1. Sc₃Co₂Si₃ (space group #63), at 5 GPa: PBEsol DOS near EF (about ±0.4 eV) 0.659 states/eV per atom
2. ScTiTaO₆ (space group #102): MACE-MPA-0+D3(BJ) (machine-learned potential) G_Hill 95.20 GPa, Hill Young's modulus EH 247.6 GPa, elastic stiffness constant C11 258.8 GPa, elastic stiffness constant C12 188.2 GPa, elastic stiffness constant C13 138.2 GPa, elastic stiffness constant C33 437.0 GPa
3. RuCo₃NiSi₁₀ (space group #8), uniaxial strain ε = +2% along [010]: LDA DOS near EF (about ±0.4 eV) 0.368 states/eV per atom
4. TiMoB₃ (space group #63): SevenNet-0 (machine-learned potential) mean atomic volume 9.5 Å³ per atom
5. Pr₄RuFe₃Si₄ (space group #115): PBE lattice constant a 4.104 Å, lattice parameter c 14.19 Å
6. Pt6InBi (space group P4/mmm), -0.75% uniaxial strain along [001]: PBE DOS near EF (about ±0.2 eV) 0.445 states/eV per atom, ΔE vs. the undeformed cell 0.363 meV per atom, uniaxial tensile stress (negative in compression) -0.702 GPa
7. Ti₃HfCN₃ (space group #160), biaxially strained by +2% in the (0001) plane, cell otherwise fixed: optB88-vdW DOS near EF (about ±0.2 eV) 0.378 states/eV per atom, ΔE vs. the undeformed cell 15.94 meV per atom, average in-plane stress (σxx + σyy)/2 (tensile > 0) 11.93 GPa
8. LiH (space group #225), +3.6% [110]/[001] shear strain: GW (G₀W₀@PBE) calculated E_gap 4.83 eV
9. LiBiTiSnO₆ (space group #146), uniaxial strain ε = +0.75% along [112̄0]: PET-OMat-S (machine-learned potential) mean atomic volume 12.4 Å³ per atom
10. Mo₂SeTe₃, 2D sheet, uniaxially strained by +1% along a shortest lattice vector: HSE06 (remark: doubtful) electron affinity 3.88 eV
11. IrPt₃Si₄ (space group #6): PET-OMat-S (machine-learned potential) G_Hill 77.88 GPa, Hill Young's modulus EH 205.2 GPa
12. CoPtCu₆ (space group #187), biaxial ε∥ = -0.75%, (0001) plane: EAM (force field) mean atomic volume 11.5 Å³ per atom
13. θ-Al₂O₃, uniaxial strain ε = +1% along [001]: PBE orientationally averaged effective hole mass (harmonic average) 3.889 m₀, ΔE vs. the undeformed cell 0.780 meV per atom, uniaxial tensile stress (negative in compression) 2.577 GPa
14. FeCoPdNi (space group #47): PET-OMat-S (machine-learned potential) minimum optical phonon frequency ω_min at the Γ point (imaginary modes negative) 136.6 1/cm
15. GaTe (space group #160): MACE-MPA-0 (machine-learned potential) (remark: doubtful: it includes the strain energy of another functional's geometry) structural energy difference relative to the P63mc form -0.09 meV per atom
16. MgZnO₂ (space group #156), biaxially strained by +1% in the (0001) plane, cell otherwise fixed: mBJ calculated Eg (direct) 3.267 eV; vs experimental value: MgZnO2 (alloy, P63mc): band gap 4.5 eV (film)
17. MgAl₂CGe (space group #156), at 1.5 GPa: WC DOS near EF (about ±0.2 eV) 0.163 states/eV per atom
18. CuSbOS (space group #160), at 4 GPa: PBE ΔV/V -5.400 %
19. rutile-type NiF₂, biaxial ε∥ = -0.8%, (001) plane: MACE-MPA-0 (machine-learned potential) ΔE vs. the undeformed cell 0.666 meV per atom, average in-plane stress (σxx + σyy)/2 (tensile > 0) -1.148 GPa
20. Sr₂HfPbO₆ (space group #38): LDA calculated E_gap 1.06 eV
21. Zn₂GaAl₃O₈ (space group #8), uniaxial strain ε = -2% along [001]: SevenNet-l3i5 (machine-learned potential) mean atomic volume 10.3 Å³ per atom
22. Ta₃C₂ (space group #160): PBE elastic stiffness constant C33 467.4 GPa, elastic stiffness constant C44 109.9 GPa, Poisson's ratio (Voigt–Reuss–Hill average) 0.286, polycrystalline longitudinal sound velocity 5.556 km s⁻¹, speed of sound (shear waves, polycrystal) 3.042 km s⁻¹, elastic-constant Debye temperature TD 430.1 K
23. LiGeNO (space group Pca21): PBE+D3(BJ) mean atomic volume 11.0 Å³ per atom
24. Sc₅Y₂N₇ (space group #12): PET-OMAD-S (machine-learned potential) G_Hill 145.2 GPa, Hill Young's modulus EH 346.3 GPa
25. zinc-blende ZnS (space group F-43m): PET-OMat-S (machine-learned potential) mean atomic volume 20.2 Å³ per atom; vs experimental value: volume 19.84 Å³/atom (diffraction)
26. Na₆SiWO₈ (space group #3), biaxial ε∥ = -1%, (100) plane: PBEsol ΔE vs. the undeformed cell 1.030 meV per atom, average in-plane stress (σxx + σyy)/2 (tensile > 0) -1.433 GPa
27. WMo7 (space group P2/m), +1.6% biaxial strain in the (100) plane: EAM (force field) ΔE vs. the undeformed cell 11.17 meV per atom, average in-plane stress (σxx + σyy)/2 (tensile > 0) 7.045 GPa
28. BaSnO₂ (space group #99), biaxial ε∥ = -1.5%, (001) plane: LDA (remark: doubtful: it relaxed to a cell whose proportions differ from the given one's by over 8%) mean atomic volume 17.3 Å³ per atom
29. ZnSiP₂ (space group #31): r²SCAN mean atomic volume 19.1 Å³ per atom
30. C (space group #227), -3% strain along the [001] axis, no transverse cell relaxation: vdW-DF-cx (remark: without LO-TO splitting) highest phonon wavenumber at q = 0 (without LO–TO splitting) 1358 1/cm; vs experimental value: unstrained C (diamond, Fd-3m): highest zone-centre phonon 1332 cm⁻¹ (single crystal, T2g, Raman)
31. Pt2NiAg2Cu7 (space group Pmmm), -3.6% biaxial strain in the (001) plane: PBEsol mean atomic volume 12.5 Å³ per atom
32. SnSiO4 (space group P21): PBEsol+D3(BJ) (remark: doubtful: it includes the strain energy of another functional's geometry) ΔEf -2.09 eV/atom